1. TaWTe$_{4}$ (tantalum tungsten telluride), free-standing 2D crystal, +1.5% biaxial strain in its plane: GGA-PBEsol work function 4.95 eV
2. In$_{2}$CuGeO$_{6}$ (space group P-6m2, no. 187): MACE-MPA-0 (machine-learned potential) shear modulus (Hill average) 36.64 GPa, Young's modulus (Hill average) 101.5 GPa, elastic constant C11 189.3 GPa, elastic constant C12 149.3 GPa, elastic constant C13 123.7 GPa, elastic constant C33 167.5 GPa
3. VNbN$_{2}$ (vanadium niobium nitride) (space group Pmm2, no. 25): r²SCAN density of states within about 0.2 eV of the Fermi level 0.107 states/eV per atom
4. ordered Hf$_{1.5}$Zr$_{1.5}$AlN (space group Amm2, no. 38), +1.2% biaxial strain in the (100) plane: PET-OMat-S (machine-learned potential) energy relative to the unstrained cell 3.818 meV/atom, mean in-plane stress, positive in tension 2.910 GPa
5. Ce-Ir compound CeIr$_{5}$ (space group P6/mmm, no. 191), at 10 GPa: r²SCAN change in volume -3.531 %
6. Cu2GaAlO4 (space group P-3m1): RPBE mean electron mass 0.49 m_e
7. YSc$_{2}$InP$_{4}$ (yttrium scandium indium phosphide) (space group I4/mmm, no. 139): GGA-PBEsol bulk modulus 94 GPa
8. Hf$_{5}$NbN$_{6}$ (hafnium niobium nitride) (space group C2/m, no. 12): GGA-PBE density of states within about 0.4 eV of the Fermi level 0.312 states/eV per atom
9. Pb2Pd (space group I4/mmm): PBE+D3(BJ) volume 23.6 Å³/atom; vs experiment: Pb2Pd (I4/mcm): volume = 22.95 Å³/atom (diffraction)
10. MnSO3F (space group P21/c): r²SCAN largest spin moment on one atom 4.410 μB
11. Na$_{2}$KPS$_{4}$ (space group I-42m, no. 121): GGA-PBE elastic constant C13 15.66 GPa, elastic constant C33 25.54 GPa, elastic constant C44 10.72 GPa, Poisson's ratio (Hill average) 0.317, longitudinal speed of sound in a polycrystal 4.231 km/s, transverse speed of sound in a polycrystal 2.192 km/s
12. ordered Mg$_{0.5}$Zn$_{0.5}$SiN$_{2}$ (space group Pc, no. 7), +2% biaxial strain in the (001) plane: PET-MAD-S 1.6+D3(BJ) (machine-learned potential) volume 10.6 Å³/atom
13. MgSc$_{2}$HfO$_{6}$ (magnesium scandium hafnium oxide) (space group Imm2, no. 44): SevenNet-l3i5+D3(BJ) (machine-learned potential) energy of formation -3.28 eV/atom
14. BaAg$_{2}$O$_{2}$ (barium silver oxide) (space group I4$_{1}$/amd, no. 141), +1% biaxial strain in the (110) plane: HSE06@PBE calculated band gap 3.01 eV
15. Mn$_{5}$C$_{2}$ (manganese carbide) (space group C2/c, no. 15), +3% biaxial strain in the (001) plane: GGA-PBEsol volume 9.1 Å³/atom; vs experiment: unstrained Mn5C2 (C2/c): volume = 9.66 Å³/atom (298 K, diffraction)
16. Na$_{2}$ScFeF$_{7}$ (sodium scandium iron fluoride) (space group Imma, no. 74): r²SCAN net moment 0.00 μB/atom